Simulation summary

Formula, Space group, Theory, Remark, Total magnetic moment per atom [Bohr magnetons per atom], experiment
orthorhombic P2SiTl2, "Ibam, no. 72", r2SCAN+rVV10, -, 0.0, -
tetragonal Ni2Si2Th, "I4/mmm, no. 139", GGA-PBE, -, 0.0, -
Cs2BiCl4F, P4/mmm, r2SCAN+rVV10, -, 0.0, -
tetragonal Ge2La2Th, "P4/mbm, no. 127", r²SCAN, -, 0.0, -
Na2MgPb, P63/mmc, r²SCAN, -, 0.0, -
orthorhombic Nd2NiPd, "Pnma, no. 62", r²SCAN, 4f moments left out, 0.0, -
monoclinic Al2CaO6Th, "P2_1/m, no. 11", r²SCAN, -, 0.0, -
trigonal Al3LiO9Ti2, "P3, no. 143", r²SCAN, -, 0.0, -
cubic IrLi2Mg, "Fm-3m, no. 225", r²SCAN, -, 0.0, -
cubic CuReZr2, "Fm-3m, no. 225", r2SCAN+rVV10, -, 0.0, -
tetragonal beryllium silicon nitride, "P4_12_12, no. 92", r²SCAN, -, 0.0, -
cubic sodium bromate, "P2_13, no. 198", r²SCAN, -, 0.0, -
Th2S3, Pnma, GGA-PBE, -, 0.0, -
vacancy-ordered double perovskite rubidium hexabromostannate(IV), "Fm-3m, no. 225", r2SCAN+rVV10, -, 0.0, -
Ba3WO6, Fm-3m, r²SCAN, -, 0.0, -
tetragonal GePrSc, "I4/mmm, no. 139", r²SCAN, 4f moments left out, 0.3, "saturation moment per atom = 0.7833 μB (polycrystal, 2 K, magnetization)"
LaPt4B4, P42/n, r²SCAN, -, 0.0, -
AcRh3B, Pm-3m, r2SCAN+rVV10, the magnetic order is undecided, 0.1, -
orthorhombic BaCd2I6, "Cmmm, no. 65", r2SCAN+rVV10, -, 0.0, -
orthorhombic Bi2O6Te, "Cmce, no. 64", r²SCAN, -, 0.0, -
CsCuAu2S2, P-31m, r2SCAN+rVV10, -, 0.0, -
triclinic F8SbTl, "P-1, no. 2", r2SCAN+rVV10, -, 0.0, -
tetragonal B2CCo2Th, "I4/mmm, no. 139", r²SCAN, -, 0.0, -
orthorhombic S2Ta3, "Aem2, no. 39", r²SCAN, -, 0.0, -